{"compound": "ZnZrO3", "space_group": "C2/m", "method": "MACE-MPA-0+D3(BJ) (machine-learned potential)", "heat of formation [eV per atom]": -2.69}
{"compound": "HfTiN2", "space_group": "P-3m1", "system": "(10-10) surface, 10.7 Å film", "method": "WC", "density of states at the Fermi level [states/eV per atom]": 0.422}
{"compound": "(11-20)-oriented LiVO2 surface", "space_group": "R-3m", "system": "film thickness 6.9 Å", "method": "GGA-PBEsol", "density of states N(E) averaged over approximately EF ± 0.2 eV [states/eV per atom]": 0.529}
{"compound": "cubic calcium titanium trioxide", "method": "DFT-LDA", "bulk modulus K [GPa]": 208, "expt.": "CaTiO3 (perovskite, Pnma): bulk modulus = 177 GPa (adiabatic)"}
{"compound": "Ga3AsPN", "space_group": "P21", "method": "PW91", "remark": "doubtful: it includes the strain energy of another functional's geometry", "heat of formation [eV per atom]": -0.31}
{"compound": "Mg5Zn2O7", "space_group": "C2/m", "method": "GGA-PBE", "heat of formation [eV per atom]": -2.32}
{"compound": "ordered PtSi0.25Ge0.75", "space_group": "Pm", "system": "neutral platinum vacancy (site 3 of 4), calculated in a cell of 32 atoms", "method": "GGA-PBEsol", "density of states N(E) averaged over approximately EF ± 0.4 eV [states/eV per atom]": 0.282}
{"compound": "TiNbO4", "system": "(100) film, about 10 Å thick ({110} on the underlying tetragonal axes), with S for the outermost O", "method": "revPBE+U", "calculated band gap [eV]": 0.00}
{"compound": "Ge2Si", "space_group": "P3m1", "system": "substitutional antimony on the germanium site (site 3 of 8), 4.17% Sb-doped", "method": "r²SCAN", "unit-cell parameter a [Å]": 3.961, "c lattice constant [Å]": 19.57, "average distance from the impurity site to the 4 nearest atoms [Å]": 2.594, "per-atom volume change ΔV/V0 [%]": 1.736}
{"compound": "ordered Ta0.5Nb0.5N", "space_group": "Pm", "system": "neutral tantalum vacancy (site 3 of 3), calculated in a cell of 24 atoms", "method": "revTPSS", "density of states N(E) averaged over approximately EF ± 0.4 eV [states/eV per atom]": 0.248}
{"compound": "(110)-oriented ordered TiGa0.5Al0.5 surface", "space_group": "Pmmm", "system": "film thickness 4.6 Å", "method": "vdW-DF-cx", "remark": "doubtful: it includes the strain energy of another functional's geometry", "surface energy γ [J m⁻²]": 2.05}
{"compound": "Ta2NbN3", "space_group": "P-62m", "system": "(10-10) surface, 13.5 Å film", "method": "SevenNet-0 (machine-learned potential)", "surface energy γ [J m⁻²]": 1.94}
{"compound": "Li8CeO6", "space_group": "R-3", "method": "GGA-PBEsol", "calculated widest DOS gap near the Fermi level EF [eV]": 2.583, "calculated electronic gap between occupied and empty levels [eV]": 2.583}
{"compound": "MnGeCl6", "space_group": "R3", "system": "ultrathin sheet, 1L nanosheet", "method": "GGA-PBEsol", "highest spin moment of any atom [μB]": 4.271}
{"compound": "AlGaNP", "space_group": "P3m1", "method": "PET-OMAD-S (machine-learned potential)", "remark": "doubtful: the cell and its end members may not have kept one structure", "mixing enthalpy with respect to P3m1 Al2NP and P3m1 Ga2NP [meV atom⁻¹]": 56.83}
{"compound": "Ni2GeSi", "system": "(100) film, about 9 Å thick, with V for the outermost Ge", "method": "GGA-PBE", "density of states N(E) averaged over approximately EF ± 0.2 eV [states/eV per atom]": 0.701, "spin polarisation near the Fermi level [%]": 49.93, "highest spin moment of any atom [μB]": 1.899}
{"compound": "Ge3Si3N8", "space_group": "C2", "method": "GGA-PBEsol", "remark": "doubtful: it includes the strain energy of another functional's geometry", "heat of formation [eV per atom]": -0.66}
{"compound": "Ti2Ag", "space_group": "I4/mmm", "system": "substitutional indium on the silver site, 1/9 substitution", "method": "DFT-LDA", "density of states N(E) averaged over approximately EF ± 0.4 eV [states/eV per atom]": 0.830}
{"compound": "(100)-oriented θ-aluminium oxide surface", "space_group": "C2/m", "system": "film thickness 5.8 Å", "method": "PBE0@PBE", "ionization potential (IP) [eV]": 8.76}
{"compound": "ordered ZrSn0.5Ge0.5O4", "space_group": "I-42m", "method": "GGA-PBEsol", "remark": "doubtful: the cell and its end members may not have kept one structure", "mixing enthalpy with respect to I-42m Zr3GeO8 and I-42m Sn3GeO8 [meV atom⁻¹]": 19.18}
{"compound": "WSSe", "space_group": "P-3m1", "method": "WC", "calculated minimum direct band gap [eV]": 1.703, "expt.": "WSSe (alloy, P63/mmc): optical gap = 1.77 eV (1 layer, micro-photoluminescence peak)"}
{"compound": "VMo3Te8", "space_group": "Pm", "method": "DFT-LDA", "density of states N(E) averaged over approximately EF ± 0.4 eV [states/eV per atom]": 0.407}
{"compound": "(001)-oriented rock-salt thallous bromide surface", "system": "film thickness 13.5 Å", "method": "PBE+rVV10L", "electron affinity (EA) [eV]": 2.84}
{"compound": "La2YLuO6", "space_group": "P3m1", "method": "GGA-PBEsol", "heat of formation [eV per atom]": -3.53}